Formula  Symmetry  System  experiment  Method  Remark  V/N [Å3/atom]
Co₂NiRuSi₈  #160  -2% uniaxial deformation along [11̄00]  -  MACE-MPA-0 (machine-learned potential)  -  14
AlCo₂Ga  #123  -  -  LAK  -  12
NiO (nickel oxide)  #225  under biaxial strain of +1% in the (001) plane  unstrained NiO (Fm-3m): volume = 9.11 Å³/atom (diffraction)  rigid-ion Morse (force field)  not the ground state  9
GePd₄Si  #174  under biaxial strain of -1% in the (0001) plane  -  PBEsol  -  14
Mo₂SeTe₃  #156  -1% uniaxial deformation along [112̄0]  -  PET-MAD-S 1.6+D3(BJ) (machine-learned potential)  -  24
MoRuN2  P63/mmc  -  -  PBEsol  -  10
Ta₂N (ditantalum nitride)  #194  -  -  PBE  -  14
FeO₆Pb₂Ta  #225  -  -  PBEsol  not the ground state  13